Calculated properties

HgMoO4 [C2/c], +1.6% uniaxial strain along [100]; PET-OMat-S (machine-learned potential); cell volume per atom: 15 Å³/atom; vs measured: unstrained HgMoO4 (C2/c): volume = 13.58 Å³/atom (diffraction)
CsRb2KH4 [P4/mmm]; rev-vdW-DF2; cell volume per atom: 26 Å³/atom
Ba2SrAl2AsP3 [Cm]; DFT (PBEsol); cell volume per atom: 26 Å³/atom
ordered Mg0.5Cd0.5S [R3m], at 3 GPa; PET-MAD-S 1.6+D3(BJ) (machine-learned potential); cell volume per atom: 23 Å³/atom
Ge3C [R3m]; PET-OMAD-S (machine-learned potential); cell volume per atom: 17 Å³/atom
AgCuBi [I4mm]; DFT (r2SCAN); cell volume per atom: 20 Å³/atom
ordered Ge0.2Si0.8 [R-3m]; AM05; cell volume per atom: 21 Å³/atom
TiNbWAg [Pmmm]; DFT (r2SCAN); cell volume per atom: 17 Å³/atom
ordered K0.5Na0.5AlSi [P4mm]; DFT (PBEsol); cell volume per atom: 23 Å³/atom
AlAsO4 [I-4]; PET-OMat-S+D3(BJ) (machine-learned potential); cell volume per atom: 16 Å³/atom; vs measured: AlAsO4 (P3121): volume = 13.66 Å³/atom (diffraction)
Sr2MgZr3N6 [C2/m]; DFT (r2SCAN); cell volume per atom: 14 Å³/atom
HfZn2Si [P4/mmm]; DFT (PBEsol); cell volume per atom: 15 Å³/atom
ordered Mg0.75Zn0.25S [P-43m]; PET-OMat-S+D3(BJ) (machine-learned potential); cell volume per atom: 22 Å³/atom
V2CGe [P63/mmc]; DFT (r2SCAN); cell volume per atom: 12 Å³/atom
MnSi4 [I4/mmm]; DFT (r2SCAN); cell volume per atom: 15 Å³/atom
LaHfIr2 [P4/mmm]; hybrid DFT (HSE06); cell volume per atom: 20 Å³/atom